According to rev-vdW-DF2, VWSe2Te2 (space group P-6m2) has a formation energy per atom of -0.37 eV/atom. According to SevenNet-l3i5 (machine-learned potential), Ti6VSiC4 (space group P-6m2) has a formation energy per atom of -0.71 eV/atom. According to PET-OMat-S (machine-learned potential), AlCo6InN2 (space group P4/mmm) has a formation energy per atom of -0.18 eV/atom. According to DFT (LDA), HfZrO4 (space group I41/a) (remark: doubtful: it includes the strain energy of another functional's geometry) has a total energy with respect to the P21 structure of 31.30 meV/atom. According to PET-OMat-S (machine-learned potential), BaCd2Sb2 (space group P-3m1) has a stiffness matrix element C44 of 10.97 GPa. At the MACE-MPA-0 (machine-learned potential) level, Co6TaTi (space group P4/mmm) shows a stiffness matrix element C44 of 142.8 GPa. At the MACE-MPA-0 (machine-learned potential) level, MnCoNi6 (space group P4/mmm) (+4.5% biaxial strain in the (001) plane, other dimensions held) shows a strain energy of 53.30 meV/atom and a mean in-plane stress (negative in compression) of 14.93 GPa. According to DFT (r2SCAN), Ga4FeMnO8 (space group F-43m) (remark: not the ground state; doubtful) has an electronic DOS in a window of about ±0.4 eV centered on the Fermi energy of 0.203 states/eV per atom and a spin polarization near the Fermi level of -94.75 %. According to PET-OMat-S (machine-learned potential), AlGaNAs (space group P3m1) (with the lattice vectors of GaAlNP) has a minimum optical phonon frequency ω_min at the Γ point (imaginary modes negative) of 91.60 1/cm. According to DFT-PBEsol, B2 FeRh (space group Pm-3m) has an electronic DOS in a window of about ±0.2 eV centered on the Fermi energy of 1.022 states/eV per atom, a Fermi velocity averaged over the Fermi surface of 3.065 10⁵ m/s, a spin polarization near the Fermi level of -74.95 %, a G_VRH of 86.36 GPa, a polycrystalline Young's modulus (Hill) of 230.1 GPa and a stiffness matrix element C11 of 294.3 GPa. Measurements on FeRh (Pm-3m) find a Young's modulus of 170 GPa (measured Young's modulus). At the DFT (LDA) level, SnMn2Re (space group Fm-3m) (remark: doubtful; without LO-TO splitting) shows an ω_max(Γ) of 279 1/cm. At the GFN1-xTB (tight binding) level, hcp Cu (at a pressure of 9 GPa) shows a V/N of 12.7 Å3/atom. Experiment gives Cu (Fm-3m) at ambient pressure a volume of 11.58 Å³/atom (diffraction). At the DFT-PBE level, Ag2BaS2 (space group P-3m1) shows a V/N of 24.5 Å3/atom. In the lab, Ag2BaS2 (P-3m1) shows a volume of 23.97 Å³/atom (diffraction). According to PW91, TiHfSrSnO6 (space group Pmm2) (remark: doubtful) has an electron band mass of 0.87 m_0. At the DFT-PBE level, AlGa2PAs2 (space group Imm2) shows a formation energy per atom of -0.42 eV/atom. At the DFT-PBEsol level, GaInPSb (space group P3m1) ((0001) biaxial strain, ε = -0.5%) shows a V/N of 26.7 Å3/atom.